Simulation summary

Compound, Space group, Case, measured, Method, Remark, Result
AlB5N6, "Amm2, #38", external pressure of 4 GPa, -, GFN1-xTB (tight binding), -, volume 8.9 Å³/atom
marcasite-type RuSb2, "Pnnm, #58", -, volume = 21.05 Å³/atom (diffraction), r²SCAN, -, volume 21.5 Å³/atom
PbTiO3, "I4/mcm, #140", -, -, GGA-PBE, -, largest normal-mode wavenumber at the simulation cell's Brillouin-zone center 758.6 cm⁻¹
Zn6Cu2CO, "P4/mmm, #123", -, -, GGA-PBE, doubtful, mass density 6.459 g/cc; lattice constant c 8.526 Å
HfZrSi2O8, "I-4m2, #119", "-4.5% (110) biaxial strain, out-of-plane dimension fixed", -, GGA-PBEsol, doubtful, strain energy per atom 82.60 meV/atom
GaAlO3, "R3c, #161", -, -, r²SCAN, -, harmonic mean of the directional hole effective masses 1.496 m0
SrPbZrTiO6, Pmm2, -, -, HSE, -, calculated electronic band gap 3.71 eV
GaSbP2, P-4m2, on the lattice of GaAlP2, -, DFT-LDA, -, N(E) within ~0.2 eV of EF 0.587 states/eV per atom
KAgCl2, "P-3m1, #164", -, -, GGA-PBEsol, -, θD^el 152.5 K
Li8HfO6, R-3, "+1.6% biaxial strain in the (0001) plane, other dimensions held", -, HSE06@PBE, -, calculated lowest direct band-gap energy E_dir 7.122 eV
Zr6GaSn, "P-6m2, #187", under biaxial strain of -2% in the (0001) plane, -, GGA-PBE, -, strain energy per atom 12.44 meV/atom; direction-averaged in-plane stress σip (positive for tension) -4.481 GPa
Mn2FeCo, "P4/mmm, #123", -, -, SevenNet-l3i5 (machine-learned potential), doubtful: it relaxed to a cell whose proportions differ from the given one's by over 8%; without LO-TO splitting, highest-frequency Γ mode without LO–TO splitting 275 cm⁻¹
L10 NiFe, P4/mmm, -0.5% uniaxial strain along [100], "unstrained Fe0.5Ni0.5 (alloy, Fm-3m): ordered moment = 2.54 μB (single crystal, for Fe, 300 K, disordered, neutron scattering)", DFT-LDA, -, N(E) within ~0.2 eV of EF 0.656 states/eV per atom; avg. Fermi velocity vF 4.362 10⁵ m/s; spin polarization near EF -42.24 %; maximum spin magnetic moment on a single atom 2.576 Bohr magnetons
alpha-GeSe, Pnma, -, band gap = 1.16 eV (orthorhombic), PBE0@PBE, -, calculated electronic band gap 1.81 eV
Ge3SiO8, "C2, #5", -, -, DFT-LDA, -, me* 0.47 m0
Ga2B3N3As2, "Cm, #8", lattice fixed to that of Ga2B3N3P2, -, GGA-PBE, -, mean nearest-neighbour (NN) spacing 1.720 Å; As-site bond distance averaged over the first neighbor shell 2.007 Å
La4Y2O9, "C2/m, #12", under biaxial strain of -0.75% in the (100) plane, -, RPBE, -, harmonic mean of the directional hole effective masses 1.803 m0
AuCu3Sn4, "C2/m, #12", "[010], [100] shear strain component = +4.5%", -, MS2, -, N(E) within ~0.2 eV of EF 0.312 states/eV per atom
Pb3ZrTi2O9, "Pm, #6", "[100], [010] shear strain component = +4.5%", -, r²SCAN, -, strain energy per atom 5.079 meV/atom; shear stress 2.838 GPa
AuZn3, Pm-3m, -, -, PBE+D3(BJ), -, N(E) within ~0.2 eV of EF 0.242 states/eV per atom; avg. Fermi velocity vF 13.34 10⁵ m/s
Au4In3Sn, "Pmm2, #25", -, -, CHGNet 0.3.0 (machine-learned potential), doubtful: it relaxed to a cell whose proportions differ from the given one's by over 8%, volume 22.3 Å³/atom
B2PN, -, "atomically thin sheet, biaxially strained in plane by -1.5%", -, AM05, -, frequency of the lowest Γ-point optical mode (negative values denote imaginary frequencies) -54.84 cm⁻¹
SnSiO4, "Pmma, #51", external pressure of 1.5 GPa, -, r²SCAN, -, calculated electronic band gap 3.14 eV
TiPtSi2, Pmn21, +2% biaxial strain in the (001) plane, -, GGA-PBE, -, length of lattice vector a 3.639 Å; lattice parameter b 5.629 Å; lattice constant c 6.205 Å; mass density 7.817 g/cc; mean nearest-neighbour (NN) spacing 2.531 Å; shortest bond length from Si to its first coordination sphere 2.508 Å